InGa3Al2N6 (space group #156), Hg_Ga defect (site 1 of 3), 1 out of 12 by DFT (PBEsol) → substitutional energy 4.71 eV
GaAl7As8 (space group #38), Hg_Al defect (site 4 of 4), 1 out of 21 by AM05 (remark: doubtful: it includes the strain energy of another functional's geometry) → substitutional energy 1.27 eV
Sc4Ir2Si (space group #166), (11-20) slab, 11.3 Å thin film by HSE06 hybrid DFT → electron work function 3.64 eV
SrRh6SiAs3 (space group #187), neutral Rh_i defect, simulation box of 33 atoms by r2SCAN meta-GGA → largest host-atom relaxation distance 0.495 Å
SrCa2In2Ge (space group Cmcm), (010) surface, 11.7 Å film by HSE06 hybrid DFT (remark: doubtful: it includes the strain energy of another functional's geometry) → specific surface energy 0.42 J/m^2
ScHfCuGa (space group F-43m) by TM → density of electronic states g(E) within roughly 0.4 eV on either side of the Fermi level 0.770 states/eV per atom
Nb6Ni7 mu phase, (10-11) slab, 8.2 Å thin film by HISS (remark: doubtful: it includes the strain energy of another functional's geometry) → specific surface energy 2.76 J/m^2
CrO2F2 (chromyl fluoride) (space group #14), Se_O defect (site 1 of 2), 1 out of 16 by r2SCAN meta-GGA (remark: doubtful: it includes the strain energy of another functional's geometry) → substitutional energy 2.34 eV
TiW2 (space group I4/mmm), (001) surface, 19.0 Å film by WC → calculated Eg 0.00 eV
CsK3Mg2Pb2 (space group Pm), Li substituting for Mg, 1 in 8 by HSE06 hybrid DFT (remark: doubtful: it includes the strain energy of another functional's geometry) → substitutional energy 0.42 eV
In3GaN4 (space group #166), neutral Ga_In defect (site 2 of 2), simulation box of 32 atoms by TPSS → calculated ε(lowest unoccupied) − ε(highest occupied) 0.072 eV
C49 TiSi2 (space group Cmcm) by HSE06 hybrid DFT (remark: doubtful: it includes the strain energy of another functional's geometry) → heat of formation -0.59 eV per atom; vs expt.: TiSi2 (Fddd): formation enthalpy = -42.9 kcal/mol (298 K)
cubic diamond (carbon) by DFT (PBEsol) → atomic volume 5.6 Å³/atom; vs expt.: volume = 5.67 Å³/atom (diffraction)
V4SbSe8 (space group F-43m), (001) surface, 15.3 Å film by HISS (remark: doubtful: this k-mesh is coarse for a metal) → electron work function 5.52 eV
In3Ga4AsSb6 (space group #8), neutral V_Ga defect (site 3 of 4), simulation box of 42 atoms by r2SCAN meta-GGA (remark: doubtful) → net spin magnetic moment per cell 1.068 μB
RbLiO (space group Pnma), As substituting for O, 1 in 8 by HISS (remark: doubtful) → calculated maximum bandgap in the neighbourhood of the Fermi energy 1.478 eV